Computed values

We ran PBEsol on LaSO (Cmce) ((001) plane strained biaxially by -1.5%) and found that its theoretical band gap is 1.4 eV. As measured, LaSO (Cmce) has an optical gap of 2.56 eV (the onset of absorption within the sulphur pairs, at an unstated temperature, by diffuse reflectance, on a powder).
We ran PBEsol on Au4GaPb (R3) (at 3 GPa) and found that its V/N is 19 Å^3/atom.